Calculated properties

An isolated sheet of MoSe4Ta (uniaxial strain of +3% in the sheet plane, transverse to the shortest primitive vector) was studied in DFT-PBE, where its lattice parameter along the a axis equals 3.383 Å, its b lattice parameter equals 6.085 Å, its average nearest-neighbor distance equals 2.576 Å, its vertical distance between the top and bottom atoms equals 3.327 Å, its shortest Se nearest-neighbour distance equals 2.562 Å and its maximum first-shell bond length around selenium equals 2.625 Å.

α-HNaO was studied in DFT-PBE, where its lattice parameter along the a axis equals 3.436 Å, its unit-cell edge length c equals 3.421 Å, its theoretical density equals 1.971 g/cc, its average nearest-neighbor distance equals 1.426 Å, its shortest Na nearest-neighbour distance equals 2.331 Å and its maximum first-shell bond length around sodium equals 2.446 Å. In experiments on it, a = 3.404 Å (alpha, orthorhombic, 300 K, Cmcm setting, synchrotron powder X-ray diffraction, on the paper's own axes) and the density is 2.03 g/cm³.

CGe8Si7 (space group Cm) (pressure: 4 GPa) was studied in MACE-MPA-0 (machine-learned potential), where its mean atomic volume equals 19.4 Å³ per atom.

Within DFT-PBE, As3Cd2I (space group C2/c) is found to have a theoretical density of 5.678 g/cc, an average nearest-neighbor distance of 2.636 Å, a lattice parameter along the a axis of 8.602 Å, a b lattice parameter of 9.776 Å, a unit-cell edge length c of 8.155 Å and an angle β between the conventional lattice vectors a and c of 100.5 degrees. Experiment gives it a = 8.436, b = 9.594, c = 7.952 Å (diffraction structure refinement, on the paper's own axes).

Within MACE-MPA-0 (machine-learned potential), β-GaN (uniaxial strain ε = +1% along [111]) is found to have an energy difference ΔE with respect to the unstrained lattice of 1.244 meV atom⁻¹ and a uniaxial stress σ (positive in tension) of 3.413 GPa.

Al2NbO8Ta (space group Imm2) was studied in hybrid DFT (HSE06), where its calculated band-gap energy equals 3.83 eV.

Within PET-MAD-S 1.6 (machine-learned potential), SeSn3Te2 (space group C2/m) (uniaxial strain ε = +1.6% along [010]) is found to have a mean atomic volume of 31.0 Å³ per atom.

CoS (space group P4/nmm) (on the lattice of FeS) was studied in r2SCAN+rVV10, where its calculated band-gap energy equals 0.00 eV.

CuPt-ordered AlAs2Ga (pressure: 0.5 GPa) was studied in DFT (LDA), where its lowest zone-center optical phonon frequency (negative if imaginary) equals 64.42 1/cm.

Within MACE-MPA-0 (machine-learned potential), GeN2Zn (space group P21/c) is found to have a mean atomic volume of 12.4 Å³ per atom. Experiment gives GeN2Zn (Pna21) a volume of 11.40 Å³/atom (diffraction).

CoGa5In5La2 (space group I-4m2) was studied in WC, where its mean density of states in a window of roughly ±0.4 eV centred on EF equals 0.394 states/eV per atom.

Within DFT-PBEsol, Zr5Ge3 (space group P63/mcm) (+3% uniaxial strain along [0001]) is found to have a mean density of states in a window of roughly ±0.4 eV centred on EF of 0.571 states/eV per atom and a uniaxial stress σ (positive in tension) of 6.368 GPa.

In4PAs3 (space group R3m) (+4.5% biaxial strain in the (0001) plane) was studied in LAK, where its mean atomic volume equals 31.1 Å³ per atom.

Within DFT-PBEsol, PtS4Sn (space group Imma) (strained +1.5% in shear between [100] and [010]) is found to have a hole effective mass (harmonic mean over directions) of 0.645 m_e, an energy difference ΔE with respect to the unstrained lattice of 0.311 meV atom⁻¹ and a shear stress of 0.306 GPa.

SSn2Te (space group P4/mmm) was studied in DFT (r2SCAN), where its mean atomic volume equals 28.7 Å³ per atom.

Within DFT-PBEsol, Lu2NdO6Y (space group R32) is found to have a formation energy of -3.55 eV/atom.

Within SevenNet-l3i5 (machine-learned potential), C2SiZr (space group P63mc) is found to have an incompressibility of 143 GPa.

Ca4I5P (space group I4/mmm) was studied in HSE06@PBE, where its calculated band-gap energy equals 2.99 eV.

Within PBE+U, CoHgMn4O8 (space group F-43m) is found to have a net spin moment of 0.93 Bohr magnetons per atom.

Within PBE+D3(BJ), NbPtSe2Te2 (space group P2/m) is found to have a mean atomic volume of 23.3 Å³ per atom.

Al2LaO6Sc (space group Fm-3m) was studied in PW91, where its calculated lowest direct bandgap equals 1.809 eV.

tetragonal HfO2 (pressure: 8 GPa) was studied in DFT (LDA) (remark: without LO-TO splitting), where its highest-frequency Γ mode without LO–TO splitting equals 704 1/cm. When HfO2 (P21/c) at ambient pressure is measured, the highest zone-centre phonon is 773 cm⁻¹ (Raman scattering).

Ca2HfO6Zr (space group I4/m) was studied in DFT-PBEsol, where its theoretical density equals 5.749 g/cc, its average nearest-neighbor distance equals 2.135 Å, its lattice parameter along the a axis equals 5.611 Å, its unit-cell edge length c equals 8.182 Å and its ⟨dNN⟩ (Ca site, 8-fold coordination) equals 2.636 Å.

Within WC, Ag6ZnSi (space group Pmm2) is found to have a mean atomic volume of 16.3 Å³ per atom.